NbAg (Cmmm), on the lattice of MoAg by PBEsol => density of states within about 0.2 eV of the Fermi level 0.778 states/eV per atom, mean Fermi velocity 6.036 10⁵ m/s
Fe3 Ni3 Pt2 (Pmmm), +1% biaxial strain in the (010) plane by PBE => density of states within about 0.2 eV of the Fermi level 0.684 states/eV per atom, spin polarisation near the Fermi level -44.56 %, largest spin moment on one atom 2.918 μB
Mo1 Re1 Te4 (P-6m2), at 6 GPa by rev-vdW-DF2 => density of states within about 0.2 eV of the Fermi level 0.609 states/eV per atom
Hf2 Si4 Ti1 Zr1 (Pm), +1.6% biaxial strain in the (010) plane by r2SCAN => density of states within about 0.2 eV of the Fermi level 0.257 states/eV per atom, energy relative to the unstrained cell 7.534 meV/atom, mean in-plane stress, positive in tension 4.386 GPa
Ni3 Pd3 Sb2 (I-4m2) by PBE (remark: doubtful) => density of states within about 0.2 eV of the Fermi level 0.543 states/eV per atom
S4 Sn1 Ta1, two-dimensional structure, +3% biaxial strain in its plane by PBEsol => density of states within about 0.2 eV of the Fermi level 0.411 states/eV per atom, energy relative to the unstrained cell 16.34 meV/atom, mean in-plane stress, positive in tension 2.152 N/m
B2 RuAl by PBE => density of states within about 0.2 eV of the Fermi level 0.813 states/eV per atom, mean Fermi velocity 5.455 10⁵ m/s, shear modulus (Hill average) 106.7 GPa, Young's modulus (Hill average) 272.9 GPa, elastic constant C11 316.6 GPa, elastic constant C12 149.8 GPa [lab value: shear modulus = 106 GPa (polycrystal, experimental column of Table 8), Young's modulus = 271 GPa (polycrystal, experimental column of Table 8)]
Cd (R-3m) by r2SCAN+D3(BJ) => density of states within about 0.2 eV of the Fermi level 0.278 states/eV per atom
Hf1 Te2 (P63mc) by PBE+D3(BJ) => density of states within about 0.2 eV of the Fermi level 0.307 states/eV per atom, shear modulus (Hill average) 19.76 GPa, Young's modulus (Hill average) 48.62 GPa, elastic constant C11 72.98 GPa, elastic constant C12 14.81 GPa, elastic constant C13 13.14 GPa
InFeO3 (R3c), no spin by r2SCAN => density of states within about 0.2 eV of the Fermi level 1.239 states/eV per atom
ordered Ta0.5Nb0.5C (P4/mmm), on the lattice of TaNbN2 by r2SCAN (remark: doubtful) => density of states within about 0.2 eV of the Fermi level 0.313 states/eV per atom
ordered In2S1.5Te1.5 (C2/m) by LDA => density of states within about 0.2 eV of the Fermi level 0.178 states/eV per atom
Al1 C2 Hg1 Sc6 (P4/mmm), -2.25% biaxial strain in the (001) plane by PBE => density of states within about 0.2 eV of the Fermi level 0.610 states/eV per atom
CuSnO2 (P4mm) by rev-vdW-DF2 => density of states within about 0.2 eV of the Fermi level 0.302 states/eV per atom, mean Fermi velocity 4.319 10⁵ m/s
F3 Li1 Ta1 (P63/mmc) by PBE => density of states within about 0.2 eV of the Fermi level 0.916 states/eV per atom
B19 MoIr (Pmma) by PBE => density of states within about 0.2 eV of the Fermi level 0.670 states/eV per atom, mean Fermi velocity 5.496 10⁵ m/s
B8 Cr1 Mn1 (C2/m) by PBEsol => density of states within about 0.2 eV of the Fermi level 0.189 states/eV per atom, spin polarisation near the Fermi level 32.00 %, largest spin moment on one atom 0.503 μB
NbV2MoS6 (R3) by PBE => density of states within about 0.2 eV of the Fermi level 0.620 states/eV per atom, spin polarisation near the Fermi level 17.76 %, largest spin moment on one atom 0.715 μB
N5 V4 Zr1 (Immm), on the lattice of ZrTi4N5 by PBEsol => density of states within about 0.2 eV of the Fermi level 0.754 states/eV per atom
ZrSiTe (P4/nmm), on the lattice of ZrGeTe by LDA => density of states within about 0.2 eV of the Fermi level 0.281 states/eV per atom
Li1 O8 (C2/m), -1% biaxial strain in the (001) plane by LDA => density of states within about 0.2 eV of the Fermi level 0.321 states/eV per atom
Ga1 Ge2 Sb1 Te5 (P3m1) by RPBE => density of states within about 0.2 eV of the Fermi level 0.258 states/eV per atom
In1 Pt1 Zn1 (Imma), -1.2% uniaxial strain along [001] by PBEsol => density of states within about 0.2 eV of the Fermi level 0.329 states/eV per atom, energy relative to the unstrained cell 0.510 meV/atom, uniaxial stress, positive in tension -0.947 GPa
As2 Au1 Hg1 Pb1 (Cm) by PBEsol => density of states within about 0.2 eV of the Fermi level 0.331 states/eV per atom